| Formula | Symmetry | System | Method | Result | expt. |
|---|---|---|---|---|---|
| YFe5 | P6/mmm | -2% biaxial strain in the (0001) plane | PBEsol | lattice constant a 4.799 Å; lattice constant c 3.928 Å; density 7.803 g/cm³; mean distance to the nearest neighbour 2.463 Å; shortest distance from Fe to its first shell of neighbours 2.399 Å; longest distance from Fe to its first shell of neighbours 2.403 Å | unstrained YFe5 (P6/mmm): a = 4.87, c = 4.06 Å (diffraction) |
| CoBa2S2Br2 | I4/mmm, No. 139 | FM state | PBE | lattice constant a 4.648 Å; lattice constant c 18.11 Å; density 4.732 g/cm³; mean distance to the nearest neighbour 2.876 Å | - |